Within r2SCAN, samarium orthotantalate (SmTaO4) in P2/c is found to have an ω_max(Γ) without LO-TO splitting of 810 1/cm, a position of the strongest Raman peak between 120 and 400 cm⁻¹ of 275 1/cm, a differential Raman cross-section per unit volume of the most intense peak between 120 and 400 cm⁻¹ of 107.6 10⁻⁹ per cm and steradian, a Raman area ratio A_peak/A_total (strongest peak within 120–400 cm⁻¹ over full spectrum) of 14 % and a total Raman dS/dΩ (non-LO modes, 120–400 cm⁻¹) of 282.2 10⁻⁹ per cm and steradian.
Within r2SCAN+U, AgCuRh2O4 in P-3m1 is found to have an ω_max(Γ) without LO-TO splitting of 688 1/cm, a fraction of the total IR intensity in the strongest line of 51 %, a maximum IR mode intensity of 2007 km/mol per formula unit, a total IR intensity per unit volume of 41.73 km/mol per Å³ and a position of the strongest IR band of 542 1/cm.
Within r2SCAN, Sc2Pt6Zn11 in R-3m is found to have an ω_max(Γ) without LO-TO splitting of 266 1/cm and a wavenumber of the softest optical phonon of -19 1/cm.
zircon-type hafnium(IV) silicate was studied in r2SCAN, where its ω_max(Γ) without LO-TO splitting equals 1026 1/cm, its strength of the most intense infrared absorption line from 770 to 1250 cm⁻¹, normalised to the whole-spectrum total equals 43 %, its integrated intensity of the strongest infrared band in the 770–1250 cm⁻¹ region equals 2408 km/mol per formula unit, its integrated infrared intensity per unit volume over the 770–1250 cm⁻¹ region equals 52.83 km/mol per Å³ and its wavenumber of the most intense infrared band in the 770–1250 cm⁻¹ region equals 877 1/cm. Measurements on it find a highest zone-centre phonon of 1018 cm⁻¹ (Raman spectroscopy).
Within r2SCAN, SnV2O7 in Pa-3 is found to have an ω_max(Γ) without LO-TO splitting of 1055 1/cm, a position of the strongest Raman peak between 700 and 1400 cm⁻¹ of 1023 1/cm, a differential Raman cross-section per unit volume of the most intense peak between 700 and 1400 cm⁻¹ of 173.8 10⁻⁹ per cm and steradian, a Raman area ratio A_peak/A_total (strongest peak within 700–1400 cm⁻¹ over full spectrum) of 28 % and a total Raman dS/dΩ (non-LO modes, 700–1400 cm⁻¹) of 302.8 10⁻⁹ per cm and steradian.
Within PBEsol+U, alpha-cobaltous sulfate is found to have an ω_max(Γ) without LO-TO splitting of 1199 1/cm, a position of the strongest IR band of 972 1/cm, a fraction of the total IR intensity in the strongest line of 31 %, a maximum IR mode intensity of 1343 km/mol per formula unit and a total IR intensity per unit volume of 64.82 km/mol per Å³.
Within r2SCAN, rubidium dimolybdate (Rb2Mo2O7) in P-3m1 is found to have an ω_max(Γ) without LO-TO splitting of 972 1/cm.
Within r2SCAN, Tb5YN4 in P-3m1 is found to have an ω_max(Γ) without LO-TO splitting of 520 1/cm, a wavenumber of the softest optical phonon of 25 1/cm and a vibrational frequency of yttrium moving in phase with its own copies of 166 1/cm.
Within r2SCAN+rVV10, KSmO2 in I41/amd is found to have an ω_max(Γ) without LO-TO splitting of 444 1/cm.
BaPd5Sb4 in C2/m was studied in r2SCAN, where its ω_max(Γ) without LO-TO splitting equals 226 1/cm, its wavenumber of the softest optical phonon equals 11 1/cm and its vibrational frequency of barium moving in phase with its own copies equals 57 1/cm.
Within r2SCAN+U, Cu3Co2GaO6 in P6_3/mcm is found to have an ω_max(Γ) without LO-TO splitting of 755 1/cm, a fraction of the total IR intensity in the strongest line of 51 %, a maximum IR mode intensity of 2365 km/mol per formula unit, a total IR intensity per unit volume of 37.84 km/mol per Å³ and a position of the strongest IR band of 573 1/cm.